Simulation summary

GaB7N8 (Imm2), at 0.5 GPa / PET-OMAD-S+D3(BJ) (machine-learned potential) / atomic volume: 9.6 Å³/atom
ordered SnS0.25Se0.75 (P4/mmm) / DFT (PBEsol) / atomic volume: 25.6 Å³/atom
GaNbS2Se2 (P2/m) / PBE+D3(BJ) / atomic volume: 21.0 Å³/atom
CuAlO2 (R3m) / SevenNet-l3i5 (machine-learned potential) / atomic volume: 11.7 Å³/atom; vs expt.: CuAlO2 (R-3m): volume 10.04 Å³/atom (diffraction)
cubic perovskite CsSrF3 / PET-OMat-S+D3(BJ) (machine-learned potential) / atomic volume: 22.0 Å³/atom
WPt (P4/mmm), -1.5% uniaxial strain along [110] / EAM (force field) / atomic volume: 16.6 Å³/atom
ordered Cd0.25Hg0.25Zn0.5S (P3m1), ordered, space group P3m1, 10% unlike pairs / DFT (PBEsol) / atomic volume: 22.0 Å³/atom
B1 ZnO / DFT (PBEsol) / atomic volume: 9.7 Å³/atom; vs expt.: ZnO (P63mc): volume 11.90 Å³/atom (293 K, diffraction)
ZrWC2 (P-6m2), biaxial ε∥ = -1%, (0001) plane / DFT (PBE) / atomic volume: 11.5 Å³/atom
TiCoAgAl (P4mm), biaxial ε∥ = -3.6%, (001) plane / MACE-MPA-0 (machine-learned potential) / atomic volume: 14.2 Å³/atom
Pb4Sn3S5Se2 (R3m), biaxial ε∥ = -3%, (0001) plane / PET-MAD-S 1.6 (machine-learned potential) / atomic volume: 26.0 Å³/atom
PbSi4C5 (R3m), biaxial ε∥ = -1.2%, (0001) plane / PBE+D3 / atomic volume: 11.5 Å³/atom
ZnSnPAs (Pmm2) / PET-OMat-S (machine-learned potential) / atomic volume: 24.7 Å³/atom
B2NP (P-6m2), at 3 GPa / GFN1-xTB (tight binding) (remark: doubtful: it relaxed to a cell whose proportions differ from the given one's by over 8%) / atomic volume: 10.9 Å³/atom
NaLuAl4 (Pm) / PET-MAD-S 1.6 (machine-learned potential) (remark: doubtful: it relaxed to a cell whose proportions differ from the given one's by over 8%) / atomic volume: 20.4 Å³/atom
Ga4Al2N3P3 (P3m1) / CHGNet 0.3.0 (machine-learned potential) / atomic volume: 15.6 Å³/atom
Sn2GeSiO8 (Pmmm), -0.8% uniaxial strain along [100] / DFT (PBE) / atomic volume: 10.8 Å³/atom
Fe4N (Pm-3m), -0.5% uniaxial strain along [001] / DFT (PBE) (remark: doubtful) / atomic volume: 10.9 Å³/atom; vs expt.: unstrained Fe4N (P-43m): volume 10.89 Å³/atom (diffraction)
ordered Hf0.5Zr0.5O2 (C2/m) / DFT (PBEsol) / atomic volume: 10.7 Å³/atom
Pd2Ge (P63/mmc) / DFT (PBEsol) / atomic volume: 14.6 Å³/atom
ordered GaSe0.125S0.875 (P3m1), at 0.5 GPa / PET-OMAD-S+D3(BJ) (machine-learned potential) / atomic volume: 20.3 Å³/atom
Ti2N2O (Cmc21), uniaxial strain ε = -3% along [100] / DFT (PBE) / atomic volume: 16.6 Å³/atom
LaScO3 (R-3c), at 2 GPa / SCAN / atomic volume: 13.1 Å³/atom; vs expt.: LaScO3 (Pnma) at ambient pressure: volume 13.31 Å³/atom (diffraction)
ordered NbMoS2.5Se1.5 (P3m1) / PBE+D3(BJ) / atomic volume: 18.8 Å³/atom
Ta2C (P-31m) / MACE-MPA-0 (machine-learned potential) / atomic volume: 13.9 Å³/atom; vs expt.: Ta2C (P-3m1): volume 13.77 Å³/atom (293 K, diffraction)
YTe (P-6m2) / revPBE / atomic volume: 30.1 Å³/atom; vs expt.: YTe (Fm-3m): volume 28.57 Å³/atom (diffraction)
monoclinic Rb2MoO4, uniaxial strain ε = +1.5% along [100] / DFT (PBEsol) / atomic volume: 20.0 Å³/atom; vs expt.: unstrained Rb2MoO4 (C2/m): volume 20.24 Å³/atom (diffraction)
ordered HfTa0.5Nb0.5C2 (C2/m), biaxial ε∥ = -1.5%, (001) plane / MACE-MPA-0 (machine-learned potential) / atomic volume: 11.6 Å³/atom
ordered BaZr0.5Ti0.5O3 (Pmm2), biaxial ε∥ = +2%, (001) plane / WC / atomic volume: 14.2 Å³/atom
KTaSe3 (Pm-3m) / CHGNet 0.3.0 (machine-learned potential) / atomic volume: 27.4 Å³/atom
Te-I / DFT (PBEsol) / atomic volume: 31.7 Å³/atom; vs expt.: volume 33.94 Å³/atom (diffraction)
LiAgCl2 (R-3m), uniaxial strain ε = -2% along [0001] / DFT (PBE) / atomic volume: 19.7 Å³/atom